First-principles data

Hf$_{5}$BN$_{4}$ in I4/m, no. 87 by PET-OMAD-S (machine-learned potential) → atomic volume 11.8 Å³ per atom
La$_{3}$Hg$_{2}$ in I4/mmm, no. 139 by DFT-r2SCAN → atomic volume 30.7 Å³ per atom
alpha-B, ε_[11$\bar{2}$0] = +1.5%, uniaxial by DFT-PBEsol → atomic volume 7.2 Å³ per atom [lab value: unstrained B (R-3m): volume 7.32 Å³/atom (diffraction)]
AuSBr in P$\bar{1}$, no. 2 by PET-MAD-S 1.6+D3(BJ) (machine-learned potential) → atomic volume 25.7 Å³ per atom
SrCaNi$_{2}$Si$_{2}$ in P4mm, no. 99 by DFT-HSE06 → atomic volume 20.0 Å³ per atom
InSn in P4/mmm, no. 123, ε_[100] = -1%, uniaxial by optPBE-vdW (remark: doubtful: the k-mesh, or the interpolation on it, may be too coarse) → atomic volume 28.4 Å³ per atom
WHfVO$_{6}$ in P2, no. 3 by MACE-MPA-0 (machine-learned potential) (remark: doubtful: it relaxed to a cell whose proportions differ from the given one's by over 8%) → atomic volume 23.0 Å³ per atom
LaPtNiSi in R3m, no. 160 by DFT (LDA) → atomic volume 18.1 Å³ per atom
Bi$_{2}$O$_{2}$Se in I4/mmm, no. 139, at 10 gigapascals by PET-OMAD-S (machine-learned potential) → atomic volume 16.5 Å³ per atom [lab value: Bi2O2Se (I4/mmm) at ambient pressure: volume 18.49 Å³/atom (diffraction)]
ordered In$_{0.75}$Ga$_{0.25}$N in I$\bar{4}$2m, no. 121, (001)-plane biaxial strain: +3% by DFT-PBEsol → atomic volume 14.6 Å³ per atom
V2Tl in I4/mmm by DFT-r2SCAN → atomic volume 16.3 Å³ per atom
Rb$_{2}$SnGeSbBi in Cm, no. 8 by DFT-r2SCAN → atomic volume 37.7 Å³ per atom
Tl$_{2}$AsPF$_{8}$ in C2, no. 5 by DFT (LDA) → atomic volume 16.8 Å³ per atom
Y$_{2}$C electride, (0001)-plane biaxial strain: +1.6% by DFT-PBEsol → atomic volume 22.9 Å³ per atom [lab value: unstrained Y2C (R-3m): volume 22.71 Å³/atom (diffraction)]
ScAl$_{2}$N$_{3}$ in Immm, no. 71 by TM → atomic volume 9.4 Å³ per atom
W3Mo in Pm-3n by DFT-r2SCAN → atomic volume 16.1 Å³ per atom
In2AlAsSb2 in Imm2 by DFT-HSE06 → atomic volume 30.7 Å³ per atom
GaTaO$_{4}$ in Cmmm, no. 65, ε_[010] = +1%, uniaxial by DFT-r2SCAN → atomic volume 11.0 Å³ per atom
Fr2NbSeBr5 in I4mm by DFT-HSE06 → atomic volume 38.6 Å³ per atom
In3GaS3Se3 in R3, -2% biaxial strain in the (0001) plane by HSE12 → atomic volume 22.1 Å³ per atom
Al2STe2 in I41md by DFT-HSE06 → atomic volume 34.4 Å³ per atom
Hf$_{2}$VIrO$_{8}$ in Cmm2, no. 35 by DFT-r2SCAN → atomic volume 11.4 Å³ per atom
ordered Si$_{0.125}$Ge$_{0.875}$ in P3m1, no. 156 by GFN1-xTB (tight binding) → atomic volume 24.0 Å³ per atom
ordered TiS$_{0.5}$Se$_{1.5}$ in Pm, no. 6, ε_[100] = +1.5%, uniaxial by rVV10 → atomic volume 22.1 Å³ per atom